Simulation summary

| crystal | space group | theory | result | lab value |
|---|---|---|---|---|
| Al3 Ni1 Th1 | I4mm | DFT-r2SCAN | mass density 6.68 g/cm^3; ΔE vs. competing phases -11 meV/atom; cohesive energy (E$_{coh}$) 4.88 eV atom⁻¹; electronic density of states at the Fermi level N(E$_{F}$) 0.25 per eV per atom | - |
| CsAlO2 | Fd-3m | DFT-r2SCAN | cell volume per atom 17 Å³/atom | volume = 16.60 Å³/atom (diffraction) |